Calculated properties

According to r2SCAN, TiZr4N5 (Immm) has a ΔHf of -1.95 eV atom⁻¹.
At the PET-OMat-S (machine-learned potential) level, ScAlBN3 (P3m1) shows a volume per atom of 10.4 A^3/atom.
According to revPBE+D3(BJ), InAlAsSb (R3m) has a volume per atom of 22.4 A^3/atom.
At the PBEsol level, 4H-SiC (P63mc) (started as P63mc) shows a calculated lowest direct bandgap of 3.244 eV. Experimentally, SiC (3C, F-43m) has a smallest direct gap of 6.0 eV (298 K).
According to PET-OMat-S (machine-learned potential), B1 lead(II) sulfide has a G_VRH of 26.40 GPa, an E_VRH of 67.14 GPa, a c11 of 120.8 GPa, a c12 of 13.08 GPa, a c44 of 15.66 GPa and a Poisson's ratio νH in the Hill approximation of 0.272. In experiments on it, the shear modulus is 31.9 GPa (galena, 298 K, isotropic average), the Young's modulus is 70.2 GPa (300 K, from measured sound speeds, ultrasonic pulse-echo), the C11 is 124 GPa (galena, 298 K), the C12 is 28.9 GPa (galena, 298 K), the C44 is 23 GPa (300 K) and the Poisson's ratio is 0.28 (galena, isotropic mean value for mineral).
According to MACE-MPA-0 (machine-learned potential), Zr3Nb3C4 (P3m1) has a ΔHf of -0.53 eV atom⁻¹.
At the WC level, HfWO5 (Pmn21) (remark: doubtful) shows a hole effective mass mh* harmonically averaged over directions of 3.228 m_0.
At the MACE-MPA-0 (machine-learned potential) level, Cu7Zn (P2/m) (-1% uniaxial strain along [100]) shows a volume per atom of 12.2 A^3/atom.
According to PBEsol, MgZnO2 (R-3m) has a calculated bandgap of 2.81 eV. Experimentally, MgZnO2 (alloy, P63mc) has a band gap of 4.5 eV (film).
According to r2SCAN, wolframite-type ScTaO4 (P2/c) (+1.5% uniaxial strain along [001]) has a unit-cell edge length a of 4.783 Å, a cell parameter along the b axis of 5.691 Å, a lattice parameter c of 5.202 Å, a crystallographic density Dx of 6.801 g/cc, an avg. NN distance rNN of 1.962 Å and a minimum distance from O to its nearest neighbors of 1.898 Å.
According to PBEsol, RuNiGe2 (P4/mmm) (on the lattice of RuNiSi2) has a density of electronic states g(E) within roughly 0.2 eV on either side of the Fermi level of 0.398 states/eV per atom, an average Fermi velocity of 4.912 10⁵ m/s, a Drude plasma energy ħω_p averaged over directions of 5.643 eV, an in-plane Drude plasma frequency of 6.056 eV, an unscreened plasma frequency along c of 4.710 eV and a bulk resistivity × MFP, directional mean of 10.71 10⁻¹⁶ Ω m².
At the r2SCAN level, LaLuY2O6 (Pm) shows a ΔHf of -3.81 eV atom⁻¹.